Calculated properties

Crystal & Space group & Case & Theory & Remark & Result & observed \\
\hline
ordered In$_{0.625}$Ga$_{0.375}$N & Pm, No. 6 & point defect $\mathrm{Ga_{In}}$ (q = 0) (site 3 of 5), 32-atom cell, from the pure elements & LDA & doubtful: it includes the strain energy of another functional's geometry & formation energy -0.76 eV & - \\
HfV3Al2C2 & P3m1 & neutral C vacancy (next to 3 Hf and 3 V), 32-atom cell & r2SCAN+SOC & - & DOS near E$_F$ (about ±0.4 eV) 0.582 states/eV per atom & - \\
Na$_4$LiSbO$_5$ & Cm, No. 8 & - & AM05 & doubtful: it includes the strain energy of another functional's geometry & enthalpy of formation -1.51 eV/atom & - \\
wolframite-type InVO$_4$ & P2/c, No. 13 & point defect $\mathrm{As_{O}}$ (2-fold site), 1 in 16 & r²SCAN & - & energy of substitution 4.42 eV & - \\
CoPt$_6$Sn & P4/mmm, No. 123 & point defect $\mathrm{V_{Pt}}$ (q = 0) (next to 2 Co, 8 Pt and 2 Sn), 32-atom cell & GGA-PBEsol & doubtful & net μ$_{spin}$ per cell 0.445 μB & - \\
CrFe$_2$Ni$_9$ & P4/mmm, No. 123 & point defect $\mathrm{Mo_{Fe}}$, 1 in 8 & GGA-PBEsol & - & lattice parameter a 3.498 Å; unit cell dimension c 10.51 Å; average bond length at the dopant site (12 nearest neighbors) 2.492 Å; relative variation of the volume per atom 0.774 % & - \\
ordered Ga$_{0.8}$Al$_{0.2}$As & Cm, No. 8 & point defect $\mathrm{Ge_{Ga}}$ (site 2 of 2), 1 in 12 & r²SCAN & - & lattice parameter a 6.954 Å; lattice parameter b 20.13 Å; unit cell dimension c 4.025 Å; average bond length at the dopant site (4 nearest neighbors) 2.512 Å; relative variation of the volume per atom 1.192 % & - \\
PbFe$_2$P$_4$O$_{14}$ & P-1, No. 2 & point defect $\mathrm{Pb_{Fe}}$ (q = 0) (site 2 of 2), 42-atom cell & HSE06 & not the ground state & average displacement of first-nearest-neighbor atoms away from the defect site 0.260 Å; maximum displacement of a host atom from its unrelaxed position 0.309 Å & - \\
Fr$_4$RbBr$_5$(100) & Immm, No. 71 & 5.1 Å film & HSE06 & - & E$_{vac}$ − E$_{CBM}$ 1.38 eV & - \\
NbSe$_2$IBr & P-1, No. 2 & two-dimensional structure, 1 layer & r2SCAN+rVV10 & - & harmonic mean of the directional hole effective masses 1.470 m0 & - \\
CuInSn2 & P4/mmm & - & MGGAC & - & DOS near E$_F$ (about ±0.4 eV) 0.404 states/eV per atom & - \\
In$_2$AlPAs$_2$(10-10) & P-3m1, No. 164 & 10.0 Å film & mTASK & - & DOS near E$_F$ (about ±0.2 eV) 0.198 states/eV per atom & - \\
ScV$_2$B$_6$(10-10) & P6/mmm, No. 191 & 4.5 Å film & HSE06 & - & calculated band gap E$_g$ 0.00 eV & - \\
YGe$_2$NbO$_6$(010) & Amm2, No. 38 & 12.4 Å film & GGA-PBEsol & - & ionization potential 6.09 eV & - \\
BaMg4Ge3 & P4/mmm & neutral Mg vacancy, 32-atom cell & HSE06 & - & DOS near E$_F$ (about ±0.4 eV) 0.195 states/eV per atom & - \\
Al$_2$S$_3$ & C2/m, No. 12 & point defect $\mathrm{V_{Al}}$ (q = 0) (6-fold site), 60-atom cell & GGA-PBEsol & doubtful: the moment doesn't fit the electron count, so bands are partly filled on this k-mesh & net μ$_{spin}$ per cell 1.985 μB; maximum local spin moment 0.208 μB & - \\
Mg$_3$Zn$_4$S$_7$ & Cm, No. 8 & point defect $\mathrm{F_{i}}$ (q = 0), 42-atom cell, from the pure elements & rev-vdW-DF2 & doubtful: it includes the strain energy of another functional's geometry & formation energy -2.31 eV & - \\
ordered Ta$_{0.5}$Nb$_{0.5}$W(110) & Fm-3m, No. 225 & 4.5 Å film & MS1 & - & DOS near E$_F$ (about ±0.2 eV) 1.260 states/eV per atom & - \\
PbCd$_3$S$_4$ & Pm, No. 6 & point defect $\mathrm{Br_{S}}$ (next to 3 Cd), 1 in 16 & HSE06 & - & calculated largest E$_g$ near the Fermi energy 1.745 eV; calculated energy gap between occupied and unoccupied states 0.000 eV & - \\
ScBr3 & - & Se substituting for Br in a sheet, 4.17% Se & r2SCAN+D3(BJ)-ATM & - & E$_{vac}$ − E$_{CBM}$ 5.97 eV & - \\
Sc2V2O7 & C2/m & (010) surface, 4.4 Å film & HSE06 & - & E$_{vac}$ − E$_{CBM}$ 2.02 eV & - \\
Ta3Si5C8 & Pm & Al substituting for Si (site 4 of 5), 1 in 10 & r2SCAN+SOC & - & DOS near E$_F$ (about ±0.4 eV) 0.344 states/eV per atom & - \\
ScMnGe & P4/nmm & (001) surface, 20.2 Å film & LDA & - & DOS near E$_F$ (about ±0.2 eV) 0.604 states/eV per atom; spin polarisation in the vicinity of the Fermi level -27.23 %; maximum local spin moment 2.398 μB & - \\
CoPt$_2$Cu$_2$ & R-3m, No. 166 & - & r²SCAN & - & enthalpy of formation -0.08 eV/atom & - \\
Au$_3$Sn$_3$BiSb$_2$ & P1, No. 1 & - & SCAN & - & DOS near E$_F$ (about ±0.4 eV) 0.419 states/eV per atom & - \\
Hf$_4$C$_2$SbTe & P-6m2, No. 187 & point defect $\mathrm{Si_{C}}$, 1 in 8 & rVV10 & - & energy of substitution 1.56 eV & - \\
ordered In$_{0.5}$Ga$_{0.5}$N & Cc, No. 9 & point defect $\mathrm{V_{N}}$ (q = 0) (site 2 of 4), 32-atom cell, from the pure elements & GGA-PBEsol & - & formation energy 2.76 eV & - \\
AgZn$_2$Ga & P4/mmm, No. 123 & - & MACE-MPA-0 (machine-learned potential) & without LO-TO splitting & highest optical phonon frequency at Γ 182 cm-1 & - \\
α-SnSe & Pnma, No. 62 & two-dimensional structure, 3 layers & HSE06 & - & ionization potential 4.73 eV & SnSe (orthorhombic (GeS-type, Pnma)): ionisation energy = 4.92 eV ((100) face, XPS secondary cut-off) \\
Y$_3$Zn$_2$Ga & P4/mmm, No. 123 & - & GGA-PBEsol & - & DOS near E$_F$ (about ±0.4 eV) 0.785 states/eV per atom & - \\
BaSrLa$_2$N$_2$Se$_2$ & Pc, No. 7 & - & PET-OMat-S (machine-learned potential) & - & VRH shear modulus G 20.21 GPa; Young's modulus (Voigt–Reuss–Hill average) 51.88 GPa; highest Γ-point phonon frequency of the simulation cell 514.2 cm-1; ΔE$_{mix}$ vs. Pca21 BaLaNSe and Pca21 SrLaNSe 10.59 meV atom⁻¹; VRH Poisson's ratio 0.283; polycrystalline longitudinal sound velocity 3.699 km s⁻¹ & - \\
Ca$_2$IrPt$_3$Al$_4$ & P-4m2, No. 115 & point defect $\mathrm{Ne_{i}}$ (q = 0), 30-atom cell, from the pure elements & OFR2 & doubtful: it includes the strain energy of another functional's geometry & formation energy 3.23 eV & - \\